First-principles data

## PdAl2 (P-62m)
LDA results
remark: without LO-TO splitting
top zone-centre optical mode: 369 1/cm

## MgHg4S4Se (R3m, No. 160)
PET-OMAD-S (machine-learned potential) results
remark: without LO-TO splitting
top zone-centre optical mode: 349 1/cm

## HfV2C2 (Immm, No. 71)
HSE results
remark: without LO-TO splitting
top zone-centre optical mode: 710 1/cm

## ScZrRuCo (F-43m, No. 216), in the unit cell of ScZrRuIr
PET-OMat-S (machine-learned potential) results
remark: without LO-TO splitting
top zone-centre optical mode: 233 1/cm

## Be2HgZnS4 (Cm, No. 8)
HSE results
remark: without LO-TO splitting
top zone-centre optical mode: 588 1/cm

## BaSrCa2O2Se2 (P3m1, No. 156)
GGA-PBEsol results
remark: without LO-TO splitting
top zone-centre optical mode: 546 1/cm

## TiSi5C6 (P3m1, No. 156)
GGA-PBEsol results
remark: without LO-TO splitting
top zone-centre optical mode: 895 1/cm

## Cs4AuBr3 (Cmmm, No. 65)
GGA-PBEsol results
remark: without LO-TO splitting
top zone-centre optical mode: 81 1/cm

## Mo3Se3S2Te (P1, No. 1)
r²SCAN+rVV10 results
remark: without LO-TO splitting
top zone-centre optical mode: 455 1/cm

## ordered PtSi0.5Ge1.5 (P3m1, No. 156)
HSE results
remark: without LO-TO splitting
top zone-centre optical mode: 423 1/cm

## ordered Sc0.5In0.5N (Cmmm, No. 65)
r²SCAN results
remark: without LO-TO splitting
top zone-centre optical mode: 562 1/cm

## KGeO2H (Cmcm, No. 63)
r²SCAN results
remark: without LO-TO splitting
top zone-centre optical mode: 2065 1/cm

## 4H-Ge (P63/mmc)
GFN1-xTB (tight binding) results
remark: without LO-TO splitting
top zone-centre optical mode: 228 1/cm
expt.: Ge (Fd-3m): highest zone-centre phonon = 301 cm⁻¹ (Raman spectroscopy)

## wurtzite aluminium antimonide (P6_3mc, No. 186)
GGA-PBEsol results
remark: without LO-TO splitting
top zone-centre optical mode: 319 1/cm
expt.: AlSb (F-43m): highest zone-centre phonon = 319 cm⁻¹ (infrared reststrahlen reflectivity)

## HfS (I41md), on the lattice of TiS
HSE results
remark: without LO-TO splitting
top zone-centre optical mode: 444 1/cm

## SnSe2O6 (P2_1/c, No. 14), ε_biax = -1.2% in the (100) plane
GGA-PBEsol results
remark: without LO-TO splitting
top zone-centre optical mode: 851 1/cm

## MgHgSe2 (I-42d), -2% uniaxial strain along [001]
r²SCAN results
remark: without LO-TO splitting
top zone-centre optical mode: 285 1/cm

## RhPt (Pm-3m, No. 221)
rVV10 results
remark: without LO-TO splitting
top zone-centre optical mode: 158 1/cm

## ordered In2Sb0.5As2.5 (Imm2, No. 44)
GGA-PBEsol results
remark: without LO-TO splitting
top zone-centre optical mode: 218 1/cm

## Sc2Ag3 (I4/mmm, No. 139), at 2.5 gigapascals
HSE results
remark: without LO-TO splitting
top zone-centre optical mode: 240 1/cm

## BaAgPSe3 (P2_1/m, No. 11)
SevenNet-l3i5 (machine-learned potential) results
remark: without LO-TO splitting
top zone-centre optical mode: 347 1/cm

## PbWF6 (P312, No. 149)
GGA-PBEsol results
remark: doubtful: differences from other cells or methods may come from unequal k-meshes, smearings or other settings; without LO-TO splitting
top zone-centre optical mode: 547 1/cm

## Nb3Co2In3 (P-62m, No. 189)
GGA-PBEsol results
remark: without LO-TO splitting
top zone-centre optical mode: 215 1/cm

## MoSi2-type Au2Al, ε_biax = +3% in the (110) plane
HSE results
remark: without LO-TO splitting
top zone-centre optical mode: 245 1/cm

## TiNiGa (P-62m, No. 189), ε_biax = +1% in the (10-10) plane
MACE-MPA-0 (machine-learned potential) results
remark: without LO-TO splitting
top zone-centre optical mode: 238 1/cm

## BaCuZnSn (R3m, No. 160)
GGA-PBEsol results
remark: without LO-TO splitting
top zone-centre optical mode: 192 1/cm

## AgIn2AsS2 (I-4m2, No. 119), at 1 gigapascals
r²SCAN results
remark: without LO-TO splitting
top zone-centre optical mode: 301 1/cm

## CaNi2AgZn2 (P-3m1, No. 164)
vdW-DF2 results
remark: without LO-TO splitting
top zone-centre optical mode: 185 1/cm

## Co3Si (Pm-3m, No. 221), ε_biax = +0.75% in the (111) plane
r²SCAN results
remark: without LO-TO splitting
top zone-centre optical mode: 319 1/cm

## HfPtAg2 (I4/mmm, No. 139)
HSE results
remark: without LO-TO splitting
top zone-centre optical mode: 171 1/cm

## LaNiAl3 (I-4m2, No. 119), in the unit cell of LaNiGa3
HSE results
remark: without LO-TO splitting
top zone-centre optical mode: 423 1/cm

## MgNiAgIn (F-43m, No. 216)
HSE results
remark: without LO-TO splitting
top zone-centre optical mode: 236 1/cm